Simulation summary

## monoclinic BiTiO3Cl (space group C2/m)
r2SCAN shifted to the HSE06 gap with spin–orbit coupling results
refractive index in the long-wavelength limit: 2.31
ε_∞: 5.32
real part of the complex refractive index at 589 nm: 2.41
double refraction at long wavelengths: 0.140
Δn(589 nm): 0.166
Abbe value: 16

## LaMgGa (space group Pnma)
DFT-r2SCAN results
volume: 25.5 Å3/atom
experiment: LaMgGa (P-62m): volume 25.56 Å³/atom (diffraction)